Calculated properties

r2SCAN and r2SCAN+rVV10 predicts that zinc indium aluminum telluride (ZnInAlTe$_{4}$) (I-4) has a refractive index n$_{⊥}$ for polarisation normal to c of 2.833 and a refractive index for light polarized along the c axis of 2.834.

r2SCAN predicts that CsCN7 (P212121) has a n (E ∥ a) of 1.542, a n$_{b}$ of 1.613 and a refractive index for light polarized along the c axis of 1.642.

r2SCAN gives 6H-ZnSe a refractive index n$_{⊥}$ for polarisation normal to c of 2.523 and a refractive index for light polarized along the c axis of 2.527. Experimentally, ZnSe (F-43m) has a refractive index of 2.61 (at 600 nm) and a refractive index of 2.4 (infrared).

r2SCAN gives Cd$_{5}$(BO$_{3}$)$_{3}$Cl (Cm) a RI for light linearly polarised in the direction θ = 20° (from z), φ = 180° (from x) of 1.843, a n$_{b}$ of 1.897 and a RI for light linearly polarised in the direction θ = 70° (from z), φ = 0° (from x) of 1.932.

r2SCAN predicts that beta-K$_{2}$Hg$_{3}$Ge$_{2}$S$_{8}$ has a n$_{b}$ of 2.112, a RI for light linearly polarised in the direction θ = 41° (from z), φ = 180° (from x) of 2.254 and a RI for light linearly polarised in the direction θ = 49° (from z), φ = 0° (from x) of 2.395.

r2SCAN gives Sr2GaSbS5 (Cmc21) a n (E ∥ a) of 2.702, a n$_{b}$ of 2.437 and a refractive index for light polarized along the c axis of 2.418.

r2SCAN predicts that HgGeSe (Pmn21) has a n (E ∥ a) of 3.485, a n$_{b}$ of 3.776 and a refractive index for light polarized along the c axis of 3.805.

r2SCAN gives Ca$_{2}$SnGeN$_{4}$ (Pmn2$_{1}$) a n (E ∥ a) of 2.486, a n$_{b}$ of 2.243 and a refractive index for light polarized along the c axis of 2.326.

r2SCAN gives Cd$_{2}$GeSiP$_{4}$ (I-4) a refractive index n$_{⊥}$ for polarisation normal to c of 3.200 and a refractive index for light polarized along the c axis of 3.186.

r2SCAN and r2SCAN+rVV10 gives barium selenide (BaSe$_{3}$) (P-42$_{1}$m) a refractive index n$_{⊥}$ for polarisation normal to c of 2.711 and a refractive index for light polarized along the c axis of 2.654.

r2SCAN predicts that Sc$_{2}$TeO$_{6}$ (P321) has a refractive index n$_{⊥}$ for polarisation normal to c of 2.034 and a refractive index for light polarized along the c axis of 1.977.

r2SCAN predicts that BaGe$_{4}$O$_{9}$ (P321) has a refractive index n$_{⊥}$ for polarisation normal to c of 1.807 and a refractive index for light polarized along the c axis of 1.786. Experimentally, it has a refractive index of 1.797 (at 589 nm, in the basal plane, polarizing microscope) and a refractive index of 1.783 (at 589 nm, along c, polarizing microscope).

r2SCAN predicts that I-Cu$_{2}$WSe$_{4}$ has a refractive index n$_{⊥}$ for polarisation normal to c of 2.819 and a refractive index for light polarized along the c axis of 2.446.

r2SCAN predicts that HgZn3Se4 (Pmn21) has a n (E ∥ a) of 2.676, a n$_{b}$ of 2.658 and a refractive index for light polarized along the c axis of 2.698.

r2SCAN predicts that Ba2Sc2O5 (Ima2) has a n (E ∥ a) of 2.002, a n$_{b}$ of 1.988 and a refractive index for light polarized along the c axis of 1.993.

r2SCAN gives LiTlHPO$_{3}$ (C2) a n$_{b}$ of 1.810, a RI for light linearly polarised in the direction θ = 64° (from z), φ = 0° (from x) of 1.829 and a RI for light linearly polarised in the direction θ = 26° (from z), φ = 180° (from x) of 1.858.